DFT results

Calculations on Ti3Co3GeSi2 (P-6) with PW91 yield a cell volume per atom of 13.3 Å3/atom.
Calculations on Sn2Ge2S7Se (P3m1) (at 4 GPa) with PBE+D3(BJ) yield a cell volume per atom of 19.4 Å3/atom.
Calculations on La2FeAlO6 (Fm-3m) (at 6 GPa) with GGA-PBEsol (remark: doubtful: the cells may be in different spin or electronic states, so their differences needn't come from the stated change) yield a cell volume per atom of 10.8 Å3/atom.
Calculations on Bi (bismuth) (P4/nmm) with MACE-MPA-0 (machine-learned potential) yield a cell volume per atom of 34.8 Å3/atom. Experimentally, Bi (R-3m) has a volume of 35.38 Å³/atom (diffraction).
Calculations on LiY4Cr3Sn4 (P63mc) with GGA-PBE yield a cell volume per atom of 23.4 Å3/atom.
Calculations on GdOBr (gadolinium oxybromide) (P4/nmm) with PBE+D3(BJ) yield a cell volume per atom of 20.0 Å3/atom.
Calculations on rock salt germanium selenide (Fm-3m) with PET-OMAD-S (machine-learned potential) yield a cell volume per atom of 21.5 Å3/atom. Measurements on GeSe (Pnma) find a volume of 22.57 Å³/atom (diffraction).
Calculations on KLaZr2O6 (Pmm2) with r²SCAN yield a cell volume per atom of 14.2 Å3/atom.
Calculations on GeTiO4 (P-42_1m) with PET-OMAD-S (machine-learned potential) yield a cell volume per atom of 9.9 Å3/atom.
Calculations on GaAl3N4 (P3m1) (uniaxially strained by -0.8% along [0001]) with WC yield a cell volume per atom of 10.7 Å3/atom.
Calculations on Te (tellurium) (Pm-3m) with SevenNet-0 (machine-learned potential) yield a cell volume per atom of 32.7 Å3/atom. Experimentally, Te (P3221) has a volume of 33.77 Å³/atom (diffraction).
With TPSS, we obtain for L12 MgAg3 (Pm-3m) (biaxial ε∥ = +1.5%, (001) plane) a cell volume per atom of 17.6 Å3/atom. Experiment gives unstrained MgAg3 (Pm-3m) a volume of 17.34 Å³/atom (diffraction).